Computed values

Crystal	Space group	Case	Method	Remark	Result	experiment
VNb2N3	#71	-	WC	-	magnetic moment per atom 0.21 μB per atom	-
MgTiS3	#1	-	AM05	-	volume per atom 19.8 A^3/atom	-
CoPtCu	P3m1	on the lattice of CoAgCu	PBE	-	electronic DOS in a window of about ±0.4 eV centered on the Fermi energy 1.069 states/eV per atom; maximum local spin moment 1.945 Bohr magnetons	-
zinc-blende ZnS	F-43m	+2% uniaxial strain along [111]	LDA	-	volume per atom 18.7 A^3/atom	unstrained ZnS (F-43m): volume 19.78 Å³/atom (diffraction)
C36 NbCo2	#194	at 20 GPa	PBEsol	-	volume per atom 11.5 A^3/atom	NbCo2 (Fd-3m) at ambient pressure: volume 12.95 Å³/atom (diffraction)
NaLaSn2O6	P4/mmm	-	HSE06	-	theoretical E_gap 3.30 eV	-
Nd2Co4Sn2Ge3	#63	-	PBE	-	lattice parameter along the a axis 10.83 Å; lattice parameter b 6.596 Å; lattice constant c 11.48 Å	-
ordered InP0.4Sb0.6	#160	-0.75% biaxial strain in the (11-20) plane	PBEsol	-	theoretical E_gap 0.00 eV	-
HfCo2PdSi4	#6	-1.5% biaxial strain in the (010) plane	PW91	-	electronic DOS in a window of about ±0.2 eV centered on the Fermi energy 0.473 states/eV per atom	-
NiO	#216	-	rSCAN	doubtful	volume per atom 10.9 A^3/atom	NiO (Fm-3m): volume 9.08 Å³/atom (diffraction)
rhombohedral KNbO3	#160	+1% uniaxial strain along [11-20], other dimensions held	RPBE	-	theoretical E_gap 2.55 eV	-
VW4Ge3Si7	#8	-	PET-OMat-S (machine-learned potential)	without LO-TO splitting	highest optical phonon frequency at Γ 398 cm⁻¹	-
NaH	Fm-3m	-2.25% biaxial strain in the (001) plane	PBEsol	-	static ε_r 9.3	-
Rb2NbCl6	#225	-	PBE	doubtful: it includes the strain energy of another functional's geometry	E_form -1.66 eV atom⁻¹	formation enthalpy -1619 kJ/mol
SnGeSi2O8	C2	-2% biaxial strain in the (010) plane	PBE	-	E_strained − E_unstrained 2.146 meV/atom; mean biaxial stress (tension positive) -0.787 GPa	-
HfSe2	-	2D sheet, +2.4% uniaxial strain in its plane, at right angles to a shortest lattice vector	r2SCAN	-	wavenumber of the lowest-lying optical phonon at the Brillouin zone centre (negative if imaginary) 99.57 cm⁻¹	-
Ti6AlSiC4	#187	+3% biaxial strain in the (0001) plane, other dimensions held	LDA	-	theoretical E_gap 0.00 eV	-
In2GaAl2N5	#160	-	PBEsol	-	CBM effective mass 0.13 mₑ	-
SiO2	P6222	-2% biaxial strain in the (0001) plane	PBEsol	-	lattice parameter along the a axis 4.984 Å; lattice constant c 5.697 Å; D_calc 2.442 g/cm^3; avg. NN distance r_NN 1.612 Å; distance from oxygen to the closest atom in its first coordination shell 1.612 Å; largest O–ligand distance in the first coordination shell 1.612 Å	unstrained SiO2 (high-quartz, P6422): a = 5.02, c = 5.48 Å (high-temperature form); unstrained SiO2 (β-quartz, P6222): density 2.533 g/cm³
tiemannite (HgSe)	-	+2.4% biaxial strain in the (111) plane	PBEsol	-	E_strained − E_unstrained 8.087 meV/atom; mean biaxial stress (tension positive) 1.973 GPa	-
Ti2VCN2	C2	Imm2 order	r2SCAN	doubtful: it includes the strain energy of another functional's geometry	configurational energy (Immm ordering taken as zero) -3.207 meV/atom	-
WMoSe3Te	#156	-1.2% biaxial strain in the (0001) plane	PET-OMAD-S+D3(BJ) (machine-learned potential)	-	E_strained − E_unstrained 4.039 meV/atom; mean biaxial stress (tension positive) -2.770 GPa	-
ScTlS2	P63/mmc	-	r2SCAN	-	volume per atom 23.3 A^3/atom	-
MgHgSeTe	R3m	-4.5% uniaxial strain along [1-100], other dimensions held	r2SCAN	-	E_strained − E_unstrained 14.27 meV/atom; uniaxial normal stress (compression negative) -3.301 GPa	-
CaPbTi2O6	#123	at 4 GPa	PBEsol+U	-	volume per atom 11.7 A^3/atom	-
CrCl3	-	sheet	PBE	-	VBM depth below vacuum 6.54 eV	-
WTiSi2	#26	+0.75% uniaxial strain along [010]	PET-OMat-S (machine-learned potential)	-	volume per atom 14.5 A^3/atom	-
Zn8S4Te3Se	#156	-	PBE	-	volume per atom 24.0 A^3/atom	-
ordered In0.5Ga0.5P	#156	+0.8% biaxial strain in the (0001) plane	GFN1-xTB (tight binding)	-	wavenumber of the lowest-lying optical phonon at the Brillouin zone centre (negative if imaginary) 55.09 cm⁻¹	-
MgBNi3	Pm-3m	-	SevenNet-l3i5 (machine-learned potential)	-	E_form -0.28 eV atom⁻¹	-
FeMnB8	#10	-	PBEsol	-	average nearest-neighbor distance at the 12-coordinate Fe site 2.133 Å	-
Si4GeC3	P-43m	-	PW91	doubtful	electronic DOS in a window of about ±0.2 eV centered on the Fermi energy 0.105 states/eV per atom	-